WMo (Cmmm) / DFT-r2SCAN / volume per atom 16 Å³ per atom
InBNP (R3m) / PET-OMat-S (machine-learned potential) / volume per atom 14 Å³ per atom
Mn4O3S3 (R32), +3% biaxial strain in the (0001) plane / MACE-MPA-0 (machine-learned potential) / volume per atom 16 Å³ per atom
MgNiTi2O6 (R3), (0001)-plane biaxial strain: +2% / DFT-PBEsol / volume per atom 10 Å³ per atom
TaC (P-62m) / r²SCAN+SOC / volume per atom 12 Å³ per atom [observed: TaC (Fm-3m): volume = 11.04 Å³/atom (diffraction)]
SiC (P-6m2), -1% [1-100] uniaxial strain / rev-vdW-DF2 / volume per atom 14 Å³ per atom [observed: unstrained SiC (R3m): volume = 10.36 Å³/atom (diffraction)]
TiNiGeSi (Pm), (001)-plane biaxial strain: +1.6% / DFT-PBEsol / volume per atom 14 Å³ per atom
Nb3WSi8 (Immm) / MACE-MPA-0 (machine-learned potential) / volume per atom 14 Å³ per atom
PdNiGe2 (Pmn21), (010)-plane biaxial strain: -0.8% / optB86b-vdW / volume per atom 15 Å³ per atom
Ag6AlSb (Pmm2) / PET-OMAD-S (machine-learned potential) / volume per atom 17 Å³ per atom
S2MoO9 (Cmmm) / DFT-PBEsol / volume per atom 11 Å³ per atom
TiMo3N4 (C2/m) / DFT-PBEsol / volume per atom 10 Å³ per atom
In2Al2S5O (C2), +1% [100] uniaxial strain / DFT-r2SCAN / volume per atom 18 Å³ per atom
LiLu2Pt (Fm-3m) / SevenNet-0 (machine-learned potential) / volume per atom 20 Å³ per atom
CdMgSSe (P3m1) / DFT (LDA) / volume per atom 25 Å³ per atom
GaN (P63/mmc) / SevenNet-l3i5 (machine-learned potential) / volume per atom 11 Å³ per atom [observed: GaN (P63mc): volume = 11.52 Å³/atom (diffraction)]